Simulation summary

cation-first AlAs/GaIn₃As₄ interface with GaIn₃As₄ under +0% strain; GGA-PBEsol; barrier layer strain (absolute value) 5.38 %
Tl in a dilute Cu–Tl alloy at 250 °C and −1.5 GPa; PBEsol barriers and modes in the five-frequency model (remark: positive pressure is hydrostatic tension); log₁₀ D_solute (cm²/s) -19.88
HPt₂Ra₂ (P6̄m2, No. 187); r²SCAN; heat of formation -0.70 eV/atom
LiPt2Ga (Fm-3m), (110) surface; GGA-PBE; surface energy γ 1.03 J m-2
1.55 µm of InP, doped to 1e15 cm⁻³; GGA-PBEsol; formation energy relative to the binaries 0.0 meV/atom
O₈PtV₂Zn (C2/m, No. 12); HSE; calculated minimum direct band gap 3.55 eV
Ag₃NbS₄ (P4̄3m, No. 215); r2SCAN+rVV10; heat of formation -0.51 eV/atom
MgCl2 (I-42d); r²SCAN; volume 28.9 Å³/atom; vs expt.: MgCl2 (P-3m1): volume = 22.68 Å³/atom (diffraction)
AcO₄RbTi (P4/nmm, No. 129); r²SCAN; heat of formation -3.21 eV/atom
MgTe alloyed with 40% ZnTe, co-doped with 10^20.6 cm⁻³ Li and 10^20.5 cm⁻³ Al and grown at 1000 °C with an anion share of 1; r2SCAN; decimal logarithm of the hole number density per cubic centimetre 19.66; log₁₀ of the solute saturation concentration in cm⁻³ 21.07; dopant supersaturation -0.125 eV
RhGeTe (Pbca); r2SCAN+rVV10; mass per unit volume 8.55 g/cc; formation energy with respect to competing phases -106 meV/atom; cohesive energy 4.67 eV/atom
NiPRh (P4/nmm, No. 129); r2SCAN+rVV10; total magnetic moment per atom 0.00 Bohr magnetons per atom